ordered Mg₀.₂₅Cd₀.₅Hg₀.₂₅Te (Pm), neutral tellurium monovacancy (VTe) (next to 1 Cd, 1 Hg and 2 Mg), 32-atom cell by HLE17 -> calculated widest gap near the Fermi level 1.368 eV, calculated gap between filled and empty levels 1.368 eV
La₃CuSiS₇ (P6₃), bismuth atom occupying a sulfur lattice site (BiS) (site 2 of 3), 1 in 14 by DFT-HSE06 -> calculated widest gap near the Fermi level 0.864 eV, calculated gap between filled and empty levels 0.366 eV, net spin moment of the cell 1 μB, largest spin moment on one atom 0.314 μB
AlB₄N₅ (Imm2), phosphorus atom occupying a nitrogen lattice site (PN) (next to 3 B), 1 in 25 by DFT-PBEsol (remark: doubtful: the cell isn't fully relaxed) -> calculated widest gap near the Fermi level 2.732 eV, calculated gap between filled and empty levels 2.732 eV
CaMgAsO₄F (C2/c) by SG4 -> calculated widest gap near the Fermi level 4.082 eV, calculated gap between filled and empty levels 4.082 eV
CoP₂O₇ (C2) by DFT-HSE06 -> calculated widest gap near the Fermi level 0.528 eV, calculated gap between filled and empty levels 0.528 eV, largest spin moment on one atom 3.341 μB
ordered Ga₀.₆₂₅Al₀.₃₇₅N (R3m) by DFT-HSE06 -> calculated widest gap near the Fermi level 3.469 eV, calculated gap between filled and empty levels 3.469 eV
MgHfO₃ (R3̄), neutral hafnium self-interstitial (Hfᵢ), 40-atom cell by DFT-HSE06 -> calculated widest gap near the Fermi level 4.698 eV, calculated gap between filled and empty levels 0.000 eV, net spin moment of the cell 2 μB
TlSbTeO6 (P312), neutral Xe interstitial, 27-atom cell by DD-r²SCANH+SOC -> calculated widest gap near the Fermi level 3.994 eV, calculated gap between filled and empty levels 3.994 eV
Pb2CoWO6 (C2/m) by r²SCAN+rVV10 (remark: not the ground state) -> calculated widest gap near the Fermi level 0.516 eV, calculated gap between filled and empty levels 0.516 eV
Sr2GeS4 (P21/m), Pb substituting for Sr (site 2 of 2), 1 in 8 by DFT-HSE06 -> calculated widest gap near the Fermi level 3.045 eV, calculated gap between filled and empty levels 3.045 eV
Al₆P₃AsSb₂ (P3m1), neutral antimony-on-arsenic antisite defect (SbAs), 48-atom cell by DFT-HSE06 -> calculated widest gap near the Fermi level 0.780 eV, calculated gap between filled and empty levels 0.780 eV
Pb8S4SeTe3 (P-1) by DFT-HSE06 -> calculated widest gap near the Fermi level 0.970 eV, calculated gap between filled and empty levels 0.970 eV
Al₂PBi (I4̄2d), oxygen atom occupying a phosphorus lattice site (OP), 1 in 8 by DFT-HSE06 -> calculated widest gap near the Fermi level 0.471 eV, calculated gap between filled and empty levels 0.000 eV
zinc-blende InN, rhenium atom occupying an indium lattice site (ReIn), 1 in 16 by PBE0 -> calculated widest gap near the Fermi level 0.338 eV, calculated gap between filled and empty levels 0.000 eV [experiment: undoped InN (zincblende, F-43m): band gap 0.61 eV (direct)]
AgCu₂PS₄ (Pmn2₁), cobalt atom occupying a phosphorus lattice site (CoP), 1 in 4 by ωB97X (remark: doubtful) -> calculated widest gap near the Fermi level 4.963 eV
ordered Sn₀.₅Ge₀.₅S₀.₂₅Se₁.₇₅ (Pm), neutral hydrogen interstitial (Hᵢ), 24-atom cell by r²SCAN+D3(BJ) -> calculated widest gap near the Fermi level 0.223 eV, calculated gap between filled and empty levels 0.000 eV
HfTi2SiO8 (Imm2), neutral Ti vacancy (site 2 of 2), 48-atom cell by DFT-r2SCAN -> calculated widest gap near the Fermi level 2.003 eV, calculated gap between filled and empty levels 0.090 eV
In₅GaAlP₇ (R3m), neutral phosphorus monovacancy (VP) (site 7 of 7), 42-atom cell by SCAN0 (remark: doubtful) -> calculated widest gap near the Fermi level 0.511 eV, net spin moment of the cell 1 μB
orthorhombic InS (Pnnm), beryllium atom occupying a sulfur lattice site (BeS), 1 in 16 by GW (G₀W₀@PBE) (remark: doubtful) -> calculated widest gap near the Fermi level 1.233 eV, calculated gap between filled and empty levels 1.233 eV [experiment: undoped InS (orthorhombic, Pnnm): band gap 2.11 eV (single crystal, 10 K, optical absorption)]
alpha-As₂Te₃ by DFT-HSE06 -> calculated widest gap near the Fermi level 0.828 eV, calculated gap between filled and empty levels 0.828 eV [experiment: band gap 1.0 eV (298 K)]
AlAs (P4₂/mnm), antimony atom occupying an arsenic lattice site (SbAs), 1 in 16 by vdW-DF2 -> calculated widest gap near the Fermi level 1.362 eV, calculated gap between filled and empty levels 1.362 eV [experiment: undoped AlAs (zincblende, F-43m): band gap 2.15 eV (298 K)]
SrCaMnSe3 (Cmcm), Cl substituting for Se (6-fold site), 1 in 18 by DFT-PBEsol (remark: not the ground state) -> calculated widest gap near the Fermi level 0.487 eV, calculated gap between filled and empty levels 0.000 eV
Rb₂LiCoCl₆ (P3̄m1), neutral hydrogen interstitial (Hᵢ), 30-atom cell by r²SCAN+rVV10 -> calculated widest gap near the Fermi level 0.598 eV, calculated gap between filled and empty levels 0.018 eV
Na₂PbMnCl₆ (R3), sulfur atom occupying a chlorine lattice site (SCl) (site 1 of 2), 1 in 24 by DD-PBE0 -> calculated widest gap near the Fermi level 2.591 eV, calculated gap between filled and empty levels 2.107 eV, net spin moment of the cell 19 μB, largest spin moment on one atom 4.584 μB